formula, symmetry, system, theory, remark, result, lab value
La₂SiBr₂, "P3̄m1, trigonal", -, PET-OMAD-S+D3(BJ) (machine-learned potential), without LO-TO splitting, maximum zone-center phonon frequency (no LO-TO splitting) 262 cm^-1, -
Mn₃FeB₃C, "Pm, monoclinic", "(001) biaxial strain, ε = +2.4%", GGA-PBEsol, -, density of states within about 0.2 eV of the Fermi energy 0.497 states/eV per atom; spin polarisation in the vicinity of the Fermi level -45.87 %; largest local spin magnetic moment μ_spin 1.643 Bohr magnetons; E(ε) − E(0) 13.42 meV per atom; avg. in-plane stress (+ = tension) 11.32 GPa, -
LaNiAs₂, "P4/nmm, tetragonal", -, MACE-MPA-0 (machine-learned potential), -, mean atomic volume 20.5 Å³/atom, -
AgCdPS₄, "I4̄, tetragonal", -, RS-DDH, -, calculated energy band gap 3.28 eV, -
willemite-II silicon nitride, -, "(001) biaxial strain, ε = +1.5%", GGA-PBEsol, -, density 3.415 g/cc; average nearest-neighbour interatomic distance 1.754 Å; shortest Si–neighbor distance in the first coordination shell 1.754 Å; longest Si–neighbour distance in the first coordination sphere 1.759 Å; out-of-plane strain normal to (001) -1.606 %, unstrained Si3N4 (amorphous): density 3.1 g/cm³
NpCuSbO, "P4/nmm, tetragonal", strained +5.4% in shear between [110] and [001], r²SCAN, -, density of states within about 0.2 eV of the Fermi energy 0.742 states/eV per atom; spin polarisation in the vicinity of the Fermi level 73.71 %; largest local spin magnetic moment μ_spin 3.465 Bohr magnetons, -
Ti5SSe9, P3m1, -, HLE17, -, density of states within about 0.4 eV of the Fermi energy 0.380 states/eV per atom, -
Sc₂GeN, "P6₃/mmc, hexagonal", -, GGA-PBEsol, -, E_f -1.44 eV/atom, -
BaIr₂Tl₅, "Immm, orthorhombic", at 4.5 GPa, TM, -, density of states within about 0.2 eV of the Fermi energy 0.449 states/eV per atom, -
Fe₅PtPd₃Ni, "P4mm, tetragonal", "(100) biaxial strain, ε = -1.5%", EAM (force field), -, mean atomic volume 12.7 Å³/atom, -
RuAuF₆, "R3̄m, rhombohedral", -, GGA-PBEsol, -, mean atomic volume 13.1 Å³/atom, -
Sc6Zn6SnSi2, C2/m, -, HSE, -, calculated energy band gap 0.00 eV, -
NaCu₂InTiSe₄, "P4̄2m, tetragonal", -, HSE, doubtful, reciprocal of the direction-averaged inverse hole effective mass 0.747 m₀, -
ordered Zr₀.₇₅Ti₀.₂₅Sb, "P3m1, trigonal", -, SevenNet-l3i5 (machine-learned potential), -, bulk modulus B 88 GPa, -
Sr₂PI, "R3̄m, rhombohedral", -, AFQMC, -, E_coh 3.704 eV/atom, -
silver tetracyanoborate, "P4̄3m, cubic", -, rMGGAC, doubtful, reciprocal of the direction-averaged inverse hole effective mass 4.194 m₀, -
cubic calcium metasilicate perovskite, -, [001] axis strained uniaxially by -4.5%, LDA (VWN), -, reciprocal of the direction-averaged inverse hole effective mass 0.885 m₀, -
triclinic CaGe₂O₅, -, -, r²SCAN, -, a 5.431 Å; b-axis length 5.550 Å; c lattice constant 6.891 Å; density 4.823 g/cc; average nearest-neighbour interatomic distance 1.841 Å, "c = 6.862 Å (powder X-ray diffraction, on the paper's own axes); CaGe2O5 (phase not stated): density 4.86 g/cm³"
Zn₄AlGaO₇, "P6₃/mmc, hexagonal", "+3% biaxial strain in (0001), no Poisson relaxation", r²SCAN, -, E(ε) − E(0) 23.16 meV per atom; avg. in-plane stress (+ = tension) 10.83 GPa, -
Cu₂ZnPbSe₃Te, "Cm, monoclinic", -, MVS, -, density of states within about 0.2 eV of the Fermi energy 0.188 states/eV per atom, -
Cu₃AgNb₄O₁₂, "P1, triclinic", -, DD-RSH-CAM, -, calculated smallest valence-to-conduction band gap at the same k-point 2.546 eV, -
TaRuW2Mo2, I4/mmm, -, PET-OMat-S (machine-learned potential), without LO-TO splitting, maximum zone-center phonon frequency (no LO-TO splitting) 231 cm^-1, -
ordered In₀.₅Ga₀.₅P, "P3m1, trigonal", "(0001) biaxial strain, ε = -0.75%", r²SCAN, -, out-of-plane strain normal to (0001) 0.324 %, -
LaPtSn₂Si, "I4mm, tetragonal", at the lattice parameters of LaPtGe₂Si, HSE, -, bulk modulus B 189 GPa, -
Ir₄CuAuZn₆, "P2/m, monoclinic", -, r²SCAN, -, density of states within about 0.4 eV of the Fermi energy 0.245 states/eV per atom; total energy with respect to the C2/m-ordered phase -5.651 meV per atom, -
Pd₃GeSe₅, "R3, rhombohedral", -, GGA-PBEsol, -, calculated energy band gap 0.00 eV, -
ordered Mg₀.₅Zn₀.₅Se, "R3m, rhombohedral", -, mTASK, -, electron band mass 0.22 m₀, -
GdF3, P63/mmc, -, GGA-PBEsol, -, magnetic moment 1.75 μB/atom, "GdF3 (Pnma): saturation moment per atom 1.75 μB (powder, 2 K, VSM magnetometry)"
niobium diselenide, "P6₃mc, hexagonal", [112̄0] axis strained uniaxially by +1%, r²SCAN+D3(BJ), -, a 3.461 Å; c lattice constant 25.17 Å; density 6.340 g/cc; average nearest-neighbour interatomic distance 2.593 Å; shortest Nb–neighbor distance in the first coordination shell 2.589 Å; longest Nb–neighbour distance in the first coordination sphere 2.606 Å, unstrained NbSe2 (P63/mmc): density 6.25 g/cm³
Cu2ZnGeS4, Fmm2, -, HSE, -, calculated energy band gap 1.79 eV, Cu2ZnGeS4 (phase not stated): band gap 2.2 eV
HfFe₄Zn₂Ge, "P4/mmm, tetragonal", -, GGA-PBEsol, doubtful: it relaxed to a cell whose proportions differ from the given one's by over 8%, E_f -0.08 eV/atom, -
Zr₂InN MAX phase, -, strained +4.5% in shear between [0001] and [11̄00], r²SCAN, -, density of states within about 0.2 eV of the Fermi energy 0.406 states/eV per atom; E(ε) − E(0) 10.18 meV per atom; τ_shear 4.114 GPa, -